Computed values

When orthorhombic TiW2Al6 in C222 (at 3 GPa) is calculated with vdW-DF, the average DOS within approximately ±0.2 eV of the Fermi level is 0.785 states/eV per atom. When InGa3NSb3 in P3m1 is calculated with DFT-r2SCAN, the E_form is 0.1 eV per atom. We ran DFT-HSE06 on hexagonal ScRhGe in P-62m (-1.6% uniaxial strain along [11-20]) and found that its average DOS within approximately ±0.2 eV of the Fermi level is 0.248 states/eV per atom, its strain energy per atom is 2.950 meV atom⁻¹ and its uniaxial tensile stress (negative in compression) is -3.686 GPa. When NbWMo2Rh2 in Imm2 is calculated with DFT-r2SCAN, the average volume per atom is 16 Å³ per atom. We ran TASK on monoclinic ordered MgMnS1.5Se0.5 in Cm and found that its largest on-site spin moment is 4.506 μB. When triclinic Lu4Sc2CoO12 in P1 is calculated with MACE-MPA-0 (machine-learned potential), the minimum optical phonon frequency ω_min at the Γ point (imaginary modes negative) is 81.17 1/cm. When InNbO4 in P2/c (+0.5% uniaxial strain along [010]) is calculated with GW (G0W0 from HSE06), the photon energy at which the absorption coefficient reaches 10 μm⁻¹ is 5.610 eV, the reflectivity at 589 nm is 12.81 %, the index of refraction at 589 nm is 2.115, the imaginary part of the refractive index at 589 nm is 0.000, the index of refraction at 193 nm is 3.127 and the imaginary part of the refractive index at 193 nm is 1.160. We ran DFT-r2SCAN on monoclinic ordered Hf0.5Zr0.5Si0.5Ge0.5 in P21/m and found that its average volume per atom is 18 Å³ per atom. We ran HSE06+BSE on monoclinic C8H18N2O4 in C2/m and found that its Eb (lowest direct exciton) is 3.686 eV, its energy of the first bright exciton is 5.646 eV and its refractive index at 589 nm including excitonic effects is 1.598. When SnBrI in Pnma (+1.5% biaxial strain in the (001) plane) is calculated with r2SCAN+rVV10, the unit-cell parameter a is 8.995 Å, the unit cell dimension b is 4.433 Å, the lattice constant c is 10.47 Å, the crystal density is 5.177 g/cc, the mean nearest-neighbour distance is 2.866 Å and the shortest I nearest-neighbour distance is 3.072 Å. We ran DFT-r2SCAN on triclinic Fe4Co6Pd5Pt in P-1 (remark: doubtful: the cells may differ in a second way, such as a distortion that only some of them made, so their differences needn't come from the stated change) and found that its average DOS within approximately ±0.4 eV of the Fermi level is 0.807 states/eV per atom, its spin polarization near the Fermi level is -68.39 % and its largest on-site spin moment is 3.016 μB. When tetragonal Mg2InO4 in I4/mmm is calculated with optPBE-vdW, the average volume per atom is 13 Å³ per atom. When tetragonal CrAlF6 in P4/mmm (P4/mmm order with 33% unlike pairs) is calculated with PBEsol+DMFT, the maximum dynamically screened moment of a d shell in the paramagnetic state is 2.926 μB and the largest instantaneous d-shell moment m_inst is 3.010 μB. In experiments on CdTe (P63mc), the band gap is 1.47 eV (film, UV-Vis absorption). When wurtzite CdTe in P63mc (+4.5% shear strain between [0001] and [11-20]) is calculated with DFT-r2SCAN, the calculated band gap is 1.1 eV. When monoclinic MgIn2Se2Te2 in C2 is calculated with DFT (LDA), the calculated band gap is 0.9 eV. We ran DFT-HSE06 on cubic W3Pt in Pm-3n (on the lattice of V3Pt) and found that its calculated band gap is 0.0 eV.